formula & symmetry & case & theory & remark & result & observed \\
\hline
B11 TiAg & P4/nmm, tetragonal & (001) biaxial strain, ε = +1.5% & revPBE & - & density of states within about 0.2 eV of the Fermi level 0.454 states/eV per atom; mean in-plane stress, positive in tension 1.875 GPa & - \\
rock-salt BaS & - & - & PBE & without LO-TO splitting & highest zone-center phonon frequency 137 cm-1 & highest zone-centre phonon = 150 cm⁻¹ (infrared reflection TO mode) \\
rock-salt HfC & Fm-3m & - & PBE & without LO-TO splitting & highest zone-center phonon frequency 427 cm-1 & - \\
GaP & - & (111) biaxial strain, ε = -2% & GW (G₀W₀@PBEsol) & - & calculated band gap 1.89 eV & unstrained GaP (sphalerite, F-43m): band gap = 2.24 eV (298 K) \\
Au & - & +3% (110) biaxial strain, out-of-plane dimension fixed & EAM (force field) & - & energy relative to the unstrained cell 30.92 meV/atom; mean in-plane stress, positive in tension 8.971 GPa & - \\
CdZnO2 & P-4m2 & - & LDA & - & volume 13.2 Å³/atom & - \\
Ca3SiN & Pm-3m, cubic & fixed Ca3GeN cell & PBEsol & - & phonon-limited resistivity at 300 K 65.7 μΩ cm & - \\
antifluorite Li2S & Fm-3m, cubic & (111) biaxial strain, ε = -2.4% & GW (G₀W₀@PBE) & - & calculated band gap 4.91 eV & - \\
MgZn2O3 & I-4m2, tetragonal & (100) biaxial strain, ε = +1% & PBEsol & - & volume 12.0 Å³/atom & - \\
α-NiS & - & at 10 GPa & PBEsol & - & resistivity times mean free path, ρλ (in the basal plane) 13.99 10⁻¹⁶ Ω m²; resistivity times mean free path, ρλ (along c) 7.028 10⁻¹⁶ Ω m² & - \\
TiW2 & P-3m1, trigonal & - & PBEsol & - & phonon-limited resistivity at 300 K 14.5 μΩ cm & - \\
C11b Ti2Pd & - & (001) biaxial strain, ε = +1.5% & LDA (VWN) & - & density of states within about 0.2 eV of the Fermi level 0.631 states/eV per atom; mean Fermi velocity 4.156 10⁵ m/s & - \\
ordered KI0.25Cl0.75 & Pm-3m, cubic & - & r²SCAN+D4 & - & mean electron effective mass 0.42 m_e & - \\
fluorite-type PtAl2 & - & at 3 GPa & r2SCAN & - & volume 16.8 Å³/atom & PtAl2 (Fm-3m) at ambient pressure: volume = 17.20 Å³/atom (diffraction) \\
tetragonal rutile SnO2 & - & (001) biaxial strain, ε = -0.8% & LDA & - & mean electron effective mass 0.18 m_e & unstrained SnO2 (P42/mnm): electron mass = 0.3 m_e (density-of-states) \\
NbMoCo6 & P-6m2, hexagonal & - & PBEsol & - & volume 11.3 Å³/atom & - \\